First-principles data

formula	space group	system	functional	remark	result	experimental value
Cu2CrS4	P-42m	-	r²SCAN+rVV10	-	lattice constant a 5.207 Å; lattice constant c 5.123 Å; density 3.673 g/cm³; mean distance to the nearest neighbour 2.160 Å; mean distance from Cu to its 4 nearest neighbours 2.248 Å	-
Sn5Si3C2	R3m	-	r2SCAN meta-GGA	-	formation energy 0.62 eV per atom	-
Ti2CO	P-3m1	-	SevenNet-0 (machine-learned potential)	-	shear modulus (Hill average) 77.56 GPa; Young's modulus (Hill average) 206.6 GPa; elastic constant C11 293.2 GPa; elastic constant C12 146.5 GPa; elastic constant C13 162.1 GPa; elastic constant C33 323.2 GPa	-
chalcopyrite MgGeP2	-	-	DFT-LDA	-	calculated smallest direct gap 1.370 eV	MgGeP2 (sphalerite, F-43m): band gap 2.0 eV
TaNb5Si2	P-4m2	-	r²SCAN+D3(BJ)-ATM+SOC	-	volume 16.4 Å³ per atom	-
Ni2CuSn	I4/mmm	ε_biax = +1% in the (001) plane	HSE06 hybrid DFT	doubtful: it relaxed to a cell whose proportions differ from the given one's by over 8%	volume 13.0 Å³ per atom	unstrained Ni2CuSn (Fm-3m): volume 13.05 Å³/atom (diffraction)
ZnN6	P21/c	(001) plane strained biaxially by +2%, remaining dimensions unchanged	r²SCAN+D3(BJ)	-	lowest optical phonon at the zone centre (negative if imaginary) 26.70 cm⁻¹	-
Al2B2AsP3	Pm	-	r²SCAN-L	-	volume 16.3 Å³ per atom	-
TaCo2Cu	P4/mmm	-	SG4	-	density of states within about 0.2 eV of the Fermi level 0.172 states/eV per atom; mean Fermi velocity 4.167 10⁵ m/s; Drude plasma energy (mean over directions) 2.800 eV; Drude plasma energy (in the basal plane) 2.900 eV; Drude plasma energy (along c) 2.589 eV; resistivity times mean free path, ρλ (mean over directions) 34.74 10⁻¹⁶ Ω m²	-
CdLa2SiO6	R-3	-	LAK	-	formation energy -3.06 eV per atom	-
A15 Cr3Pt	Pm-3n	under 3 GPa	r2SCAN meta-GGA	-	density of states within about 0.2 eV of the Fermi level 1.422 states/eV per atom	-
BaCa2S3	Immm	-	DFT (PBEsol)	-	hole mass (harmonic mean over directions) 0.691 m_e; shear modulus (Hill average) 24.56 GPa; Young's modulus (Hill average) 62.88 GPa; Poisson's ratio (Hill average) 0.280; longitudinal speed of sound in a polycrystal 4.958 km/s	-
SrCa3S4	P4/mmm	-	r²SCAN+D3(BJ)	-	volume 23.9 Å³ per atom	-
ScInN2	R3m	-	r2SCAN meta-GGA	-	formation energy -0.99 eV per atom	-
Hg4ZnS5	R3m	-	Stillinger-Weber (force field)	-	bulk modulus 77 GPa	-
HfV3S3Se5	Pm	-	HSE06+D3(BJ)	doubtful: it includes the strain energy of another functional's geometry	formation energy -1.09 eV per atom	-